Formula  Symmetry  Case  Method  Remark  Result  lab value
P₂OSe₂  P4/nmm  -  PBE+D3(BJ)  -  volume 16.4 Å³/atom  -
RbPb2O6I  Fm-3m  -  MACE-MPA-0 (machine-learned potential)  without LO-TO splitting  ω_max(Γ) 720 1/cm  -
NbReS₃Se  P3m1  -  r2SCAN meta-GGA  -  DOS within ~0.2 eV of EF 0.739 states/eV per atom  -
CrNbO₄  I4̄m2  (001)-plane biaxial strain: +3%  GGA-PBEsol  -  calculated band gap Eg 0.00 eV  unstrained CrNbO4 (alloy, P42/mnm): band gap = 2.39 eV (UV-vis diffuse reflectance)
Ta₄AlTe₄Se₄  F4̄3m  -  r2SCAN meta-GGA  -  mass density 7.919 g cm⁻³; average nearest-neighbour interatomic distance 2.558 angstrom; unit-cell parameter a 10.98 angstrom; average nearest-neighbor distance at the 4-coordinate Al site 2.579 angstrom  -
Sr2AuGaO4  P4/mmm  -  SevenNet-0 (machine-learned potential)  -  isotropic shear modulus μ (Hill approximation) 46.43 GPa; VRH-averaged elastic modulus E 120.7 GPa; C11 215.0 GPa; C12 143.6 GPa; C13 42.57 GPa; C33 114.3 GPa  -
Li4VF8  P2  -  PBE+U  -  net magnetization 0.08 μ_B/atom  -
ordered Ga₀.₅Al₀.₅Bi  P3m1  -1.6% uniaxial deformation along [0001]  GGA-PBEsol  -  lowest zone-centre optic mode frequency (negative when imaginary) 22.83 1/cm  -
α-cristobalite SiO₂  P4₁2₁2  -  DFT-LDA  -  E − E(P213) -19.59 meV/atom  -
ScNbN₂Cl₂  P6̄m2  -  rev-vdW-DF2  -  bulk modulus K 57 GPa  -
SnO  -  free-standing 2D crystal  GGA-PBEsol  -  ionization potential (IP) 5.51 eV  -
Nb₂NAsO  P2/m  under 2 GPa pressure  GGA-PBEsol  -  DOS within ~0.2 eV of EF 0.519 states/eV per atom  -
WMoO6  P21  -  WC  -  ΔEf -2.19 eV per atom  -
ScYAl₂N₄  P2/m  (010)-plane biaxial strain: -4.5%  GGA-PBEsol  -  calculated band gap Eg 0.27 eV  -
WCu₅  P6₃22  under 9 GPa pressure  r2SCAN meta-GGA  -  DOS within ~0.4 eV of EF 0.578 states/eV per atom  -
MoSSe  P3̄m1  -  DFT-LDA  -  calculated lowest direct bandgap 1.626 eV  -